{"compound": "BePbS₂", "space_group": "#12", "method": "GGA-PBEsol", "remark": "without LO-TO splitting", "maximum zone-center phonon frequency (no LO-TO splitting) [1/cm]": 599}
{"compound": "K₂TlPBr₆", "space_group": "#148", "method": "GGA-PBEsol", "remark": "without LO-TO splitting", "maximum zone-center phonon frequency (no LO-TO splitting) [1/cm]": 239}
{"compound": "C15 TiCo2", "space_group": "Fd-3m", "system": "+1.8% shear strain between [001] and [110]", "method": "GGA-PBEsol", "remark": "without LO-TO splitting", "maximum zone-center phonon frequency (no LO-TO splitting) [1/cm]": 394}
{"compound": "Sr2MgZn", "space_group": "P4/mmm", "method": "r²SCAN", "remark": "without LO-TO splitting", "maximum zone-center phonon frequency (no LO-TO splitting) [1/cm]": 165}
{"compound": "La₂Pt₄ZnAg₃", "space_group": "#21", "system": "+2% biaxial strain parallel to (100), zero out-of-plane strain", "method": "r²SCAN", "remark": "without LO-TO splitting", "maximum zone-center phonon frequency (no LO-TO splitting) [1/cm]": 160}
{"compound": "gadolinium orthovanadate", "space_group": "#125", "system": "-2% axial strain in the [110] direction", "method": "r²SCAN", "remark": "without LO-TO splitting", "maximum zone-center phonon frequency (no LO-TO splitting) [1/cm]": 820, "experimental value": "unstrained GdVO4 (I41/a): highest zone-centre phonon = 830 cm⁻¹ (Raman)"}
{"compound": "WPt₃Zn₂", "space_group": "#123", "method": "HSE", "remark": "without LO-TO splitting", "maximum zone-center phonon frequency (no LO-TO splitting) [1/cm]": 206}
{"compound": "Al₅N₂PAs₂", "space_group": "#160", "method": "GGA-PBEsol", "remark": "without LO-TO splitting", "maximum zone-center phonon frequency (no LO-TO splitting) [1/cm]": 682}